Simulation summary

AlTa$_3$O$_9$ in C2/c, monoclinic by G0W0@HSE06 → lowest direct QP gap from one-shot GW starting from HSE06 6.22 eV, excess of the smallest direct quasiparticle bandgap over the fundamental one in one-shot GW from HSE06 0.07 eV
Ba2ZnSe3 in Pnma by G0W0@HSE06 → lowest direct QP gap from one-shot GW starting from HSE06 3.40 eV, excess of the smallest direct quasiparticle bandgap over the fundamental one in one-shot GW from HSE06 0.00 eV
Hg3Se2Cl2 in I213 by G0W0@HSE06 → lowest direct QP gap from one-shot GW starting from HSE06 3.58 eV, excess of the smallest direct quasiparticle bandgap over the fundamental one in one-shot GW from HSE06 0.06 eV [experiment: band gap 3.2 eV (diffuse reflectance)]
ordered CdSe$_{0.75}$S$_{0.25}$ in Pmn2$_1$, orthorhombic by G0W0@HSE06 → lowest direct QP gap from one-shot GW starting from HSE06 2.22 eV, excess of the smallest direct quasiparticle bandgap over the fundamental one in one-shot GW from HSE06 0.00 eV
Sr2TeF2 in I4/mmm by G0W0@HSE06 → lowest direct QP gap from one-shot GW starting from HSE06 4.64 eV, excess of the smallest direct quasiparticle bandgap over the fundamental one in one-shot GW from HSE06 0.42 eV
α-Hg$_3$S$_2$Cl$_2$ in I2$_1$3, cubic by G0W0@HSE06 → lowest direct QP gap from one-shot GW starting from HSE06 3.90 eV, excess of the smallest direct quasiparticle bandgap over the fundamental one in one-shot GW from HSE06 0.00 eV [experiment: optical gap 3.2 eV]
barium hexafluoroplatinate(IV) in R$\bar{3}$, rhombohedral by G0W0@HSE06 → lowest direct QP gap from one-shot GW starting from HSE06 7.45 eV, excess of the smallest direct quasiparticle bandgap over the fundamental one in one-shot GW from HSE06 0.03 eV
KTaOCl$_4$ in C2, monoclinic by G0W0@HSE06 → lowest direct QP gap from one-shot GW starting from HSE06 5.93 eV, excess of the smallest direct quasiparticle bandgap over the fundamental one in one-shot GW from HSE06 0.04 eV